{"compound": "intermetallic Ti3Co2Ga", "space_group": "No. 123", "method": "r2SCAN", "electronic DOS in a window of about ±0.2 eV centered on the Fermi energy [states/eV per atom]": 0.906}
{"compound": "MnSi2", "space_group": "I4/mcm", "method": "PBEsol", "electronic DOS in a window of about ±0.2 eV centered on the Fermi energy [states/eV per atom]": 0.615}
{"compound": "ScCu4In", "space_group": "F-43m", "system": "+1.6% uniaxial strain along [001]", "method": "PBEsol", "remark": "without LO-TO splitting", "highest phonon wavenumber at q = 0 (without LO–TO splitting) [cm-1]": 311}
{"compound": "Ca2AlNO2", "space_group": "No. 36", "method": "SevenNet-l3i5 (machine-learned potential)", "heat of formation [eV per atom]": -2.3}
{"compound": "BiSbTe3", "space_group": "No. 11", "method": "PBEsol", "cell volume per atom [Å³/atom]": 35}
{"compound": "AgSnGaF6 (silver tin gallium fluoride)", "space_group": "No. 149", "system": "-2% (11-20) biaxial strain", "method": "LDA", "E_strained − E_unstrained [meV atom⁻¹]": 0.244, "average in-plane stress (tensile positive) [GPa]": -0.150}
{"compound": "intermetallic Nb2Co3Al", "space_group": "No. 65", "method": "OFR2", "electronic DOS in a window of about ±0.2 eV centered on the Fermi energy [states/eV per atom]": 0.994}
{"compound": "dibismuth triselenide (Bi2Se3)", "space_group": "No. 114", "experiment": "Bi2Se3 (R-3m): volume = 28.38 Å³/atom (diffraction)", "method": "PBEsol", "cell volume per atom [Å³/atom]": 31}
{"compound": "Hf2NbCN2", "space_group": "No. 107", "method": "PBEsol", "min. optical phonon freq. at Γ (imag. as negative) [cm-1]": 129.2}
{"compound": "ScSnN (scandium tin nitride)", "space_group": "No. 187", "method": "LDA", "heat of formation [eV per atom]": -1.0}
{"compound": "inverse perovskite Sr3SnO", "method": "vdW-DF2", "calculated E_gap [eV]": 0.0}
{"compound": "Sb2Se2Te", "space_group": "R3m", "system": "+1% uniaxial strain along [0001]", "method": "HSE06+D3(BJ)", "calculated E_gap [eV]": 0.5}
{"compound": "yttrium(III) nitride (YN)", "space_group": "No. 194", "system": "+3% shear, axes [1-100] and [11-20]", "method": "r2SCAN", "E_strained − E_unstrained [meV atom⁻¹]": 1.030, "stress in shear [GPa]": 0.641}
{"compound": "NaIn2SbTe2", "space_group": "No. 119", "method": "PBEsol", "remark": "without LO-TO splitting", "highest phonon wavenumber at q = 0 (without LO–TO splitting) [cm-1]": 186}
{"compound": "CdZr3N (cadmium zirconium nitride)", "space_group": "No. 47", "method": "r2SCAN+rVV10", "heat of formation [eV per atom]": -0.9}
{"compound": "SiSn", "space_group": "No. 44", "system": "-4.5% [001] uniaxial strain, lateral dimensions fixed", "method": "MACE-MPA-0 (machine-learned potential)", "E_strained − E_unstrained [meV atom⁻¹]": 13.22, "uniaxial tensile stress (negative in compression) [GPa]": -3.271}